Within r2SCAN+D3(BJ), LaOAt (P4/nmm) is found to have a cell volume per atom of 27.8 A^3/atom.
La4Pd3PtSi4 (C2) was studied in GGA-PBEsol, where its cell volume per atom equals 21.7 A^3/atom.
Within GGA-PBEsol, TiRePd5Cu (Immm) is found to have a cell volume per atom of 14.1 A^3/atom.
Fe4Pd5 (I4/mmm) was studied in PET-OMat-S (machine-learned potential), where its cell volume per atom equals 14.0 A^3/atom.
Within r²SCAN, Ti2IrCo2NiAl2 (P-4m2) is found to have a cell volume per atom of 13.0 A^3/atom.
CsHBr2 (I4/mcm) was studied in vdW-DF3-opt2, where its cell volume per atom equals 33.3 A^3/atom.
Within r²SCAN, Cu3In (P6_3/mmc) is found to have a cell volume per atom of 13.9 A^3/atom.
KNa3H4 (Pm-3m) was studied in CHGNet 0.3.0 (machine-learned potential), where its cell volume per atom equals 15.7 A^3/atom.
BaCuAgO2 (C2/c) was studied in GGA-PBEsol, where its cell volume per atom equals 17.1 A^3/atom.
Fe13Co3 (P4/mmm) was studied in r2SCAN+rVV10, where its cell volume per atom equals 11.4 A^3/atom.
Al4PSb3 (Cm) was studied in GGA-PBEsol, where its cell volume per atom equals 27.0 A^3/atom.
Within HSE, Cs2Tl3IBr4 (Cm) is found to have a cell volume per atom of 45.0 A^3/atom.
TaCo2B4 (Immm) was studied in r2SCAN+rVV10, where its cell volume per atom equals 8.3 A^3/atom.
Within r2SCAN+D3(BJ)-ATM, ZrO2 (C2/m) is found to have a cell volume per atom of 14.8 A^3/atom. Measurements on ZrO2 (P21/c) find a volume of 11.72 Å³/atom (diffraction).
Within r²SCAN, LiFeSn2O6 (C2/c) (remark: not the ground state) is found to have a cell volume per atom of 12.1 A^3/atom.
Hf3TiRh4Si4 (Pm) was studied in r²SCAN, where its cell volume per atom equals 15.3 A^3/atom.
Within GGA-PBEsol, Sr2GeN2 (Cmce) is found to have a cell volume per atom of 18.3 A^3/atom. Measurements on Sr2GeN2 (P42/mbc) find a volume of 18.74 Å³/atom (diffraction).
NaLiCa2Tl2Sn2 (P-4m2) was studied in PET-MAD-S 1.6 (machine-learned potential), where its cell volume per atom equals 26.3 A^3/atom.
Fe3Co2PtNi6 (Pm) was studied in r²SCAN, where its cell volume per atom equals 11.4 A^3/atom.
Within HSE, cotunnite PbCl2 (Pnma) is found to have a cell volume per atom of 28.3 A^3/atom. Measurements on it find a volume of 25.91 Å³/atom (diffraction).
Within MACE-MPA-0 (machine-learned potential), Ni4CoAu2In3 (Pm) is found to have a cell volume per atom of 16.6 A^3/atom.
Within r²SCAN, γ-MoNi3 is found to have a cell volume per atom of 11.5 A^3/atom. In experiments on it, the volume is 11.90 Å³/atom (diffraction).
Within r²SCAN, wurtzite gallium phosphide (P6_3mc) is found to have a cell volume per atom of 20.2 A^3/atom. In the lab, GaP (F-43m) shows a volume of 20.24 Å³/atom (diffraction).
Within GGA-PBEsol, ScZr2Fe (Pnma) is found to have a cell volume per atom of 19.4 A^3/atom.